First-principles data

Within r²SCAN+rVV10, MgSn3O4 [P4mm] is found to have an effective mass of electrons of 0.47 mₑ.
GaBP2 [R3m] (+1% equibiaxial strain in (0001)) was studied in GGA-PBE, where its a equals 3.581 Å, its lattice constant c equals 17.68 Å, its density equals 3.616 g/cc, its average nearest-neighbor distance equals 2.091 Å, its minimum distance from Ga to its nearest neighbors equals 2.278 Å and its longest Ga bond length in the first coordination shell equals 2.361 Å.
As measured, BN (F-43m) has a volume of 5.91 Å³/atom (diffraction). Within DFT-LDA, wurtzite boron nitride is found to have a mean atomic volume of 5.8 Å³/atom.
Within GGA-PBEsol, Fe13Mn3 [P4/mmm] (-1.5% biaxial strain in the (001) plane) is found to have a density of states within about 0.4 eV of the Fermi energy of 1.140 states/eV per atom, a spin polarisation of the electronic states near the Fermi level of 41.79 %, a maximum local spin moment of 2.235 μ_B, a strain energy of 4.715 meV/atom and an average of the two in-plane principal stresses (tension taken as positive) of -4.258 GPa.
Within GFN1-xTB (tight binding), NbWS4 [P-6m2] (+1.6% equibiaxial strain in (0001)) is found to have a density of states within about 0.2 eV of the Fermi energy of 0.774 states/eV per atom, a strain energy of 5.298 meV/atom and an average of the two in-plane principal stresses (tension taken as positive) of 2.880 GPa.
Within GGA-PBE, monoclinic hafnia (+1.5% equibiaxial strain in (001)) is found to have a directionally averaged hole effective mass (harmonic mean) of 2.362 mₑ.
Within PET-OMat-S (machine-learned potential), AsBNP [P3m1] is found to have a mean atomic volume of 14.3 Å³/atom.
Within optB86b-vdW, V3PdHg8 [P4/mmm] (on the lattice of V3PdZn8) is found to have a spin polarisation of the electronic states near the Fermi level of 5.29 % and a maximum local spin moment of 1.544 μ_B.